First-principles data

crystal	symmetry	system	measured	method	remark	result
Co2FeSi	Fm-3m	-2.4% uniaxial strain along [001]	-	MACE-MPA-0 (machine-learned potential)	-	volume 11 Å³/atom
YFI2	P6_3/mmc	under biaxial strain of +3% in the (11-20) plane, other dimensions fixed	-	DD-RSH-CAM	-	calculated smallest direct gap 4.669 eV
ordered Zn0.25Cd0.25Hg0.5S	I-4	-	-	PET-MAD-S 1.6 (machine-learned potential)	-	transverse speed of sound in a polycrystal 1.682 km/s; elastic Debye temperature 195.4 K
LaMo2Ge2C	P4/mmm	-	-	PET-OMAD-S (machine-learned potential)	without LO-TO splitting	highest zone-center phonon frequency 558 cm-1
ordered K2Se0.5S2.5	Cm	-	-	r2SCAN	-	calculated band gap 1.4 eV
Sc4TiNbIn6	I4/mmm	-	-	r2SCAN	doubtful: two programs disagree under PBEsol	net magnetic moment 0.2 μB/atom
ordered Cs3TeSe0.5S0.5	P3	fixed Fr6Te2SeS cell	-	r2SCAN	without LO-TO splitting	highest zone-center phonon frequency 364 cm-1
CsRbHfBr4I2	Cm	-	-	rSCAN	-	formation energy -1.9 eV/atom
Mg3ZnO4	Pm-3m	-4.5% uniaxial strain along [111]	-	r2SCANh	-	calculated smallest direct gap 5.134 eV
4H-ZnS	P63mc	+1.2% biaxial strain in the (0001) plane	unstrained ZnS (F-43m): highest zone-centre phonon = 277 cm⁻¹ (Raman scattering at room temperature)	PBEsol	without LO-TO splitting	highest zone-center phonon frequency 333 cm-1
SrAg2SiS3Se	P1	-	-	r2SCAN	without LO-TO splitting	highest zone-center phonon frequency 512 cm-1
Ag2CuPS4	I-4	-	-	HSE06	-	calculated smallest direct gap 2.523 eV; hole mass (harmonic mean over directions) 0.837 m_e
rutile HfO2	P4_2/mnm	P = 2.5 GPa	HfO2 (P21/c) at ambient pressure: volume = 11.53 Å³/atom (diffraction)	MS-PBEl	-	volume 12 Å³/atom
ordered AuGaS1.5Se0.5	P3m1	P = 3 GPa	-	LDA	-	calculated band gap 0.0 eV
Zr2N2Se	P6_3/mmc	(0001) plane strained biaxially by -0.5%	-	PBEsol	-	lowest optical phonon at the zone centre (negative if imaginary) 74.46 cm⁻¹
RaB2H6	R3m	-	-	PET-MAD-S 1.6 (machine-learned potential)	-	bulk modulus 22 GPa
ZrVI6	P-31m	at 2 GPa	-	r2SCAN+D3(BJ)	not the ground state	change in volume -10.51 %
SrAg2GeS4	I222	-	-	LDA	without LO-TO splitting	highest zone-center phonon frequency 394 cm-1
KBiF4	I4_1/amd	-	-	PBEsol	-	calculated smallest direct gap 4.758 eV
B8 AlAs	-	(0001) plane strained biaxially by +2.4%	unstrained AlAs (zinc blende, F-43m): highest zone-centre phonon = 363 cm⁻¹ (Raman)	r2SCAN	without LO-TO splitting	highest zone-center phonon frequency 413 cm-1
HfTiPd	P4/nmm	-	-	MACE-MPA-0 (machine-learned potential)	-	elastic constant C44 62.65 GPa; Poisson's ratio (Hill average) 0.342; longitudinal speed of sound in a polycrystal 4.359 km/s; transverse speed of sound in a polycrystal 2.138 km/s; elastic Debye temperature 273.6 K
LaAuOS	P4/nmm	-	-	r2SCAN	-	volume 19 Å³/atom
Hf3Si2	P4/mbm	(001) plane strained biaxially by +0.5%	-	r2SCAN	-	calculated band gap 0.0 eV
YVOSe2	C2/m	P = 10 GPa	-	HISS	-	largest spin moment on one atom 1.881 μB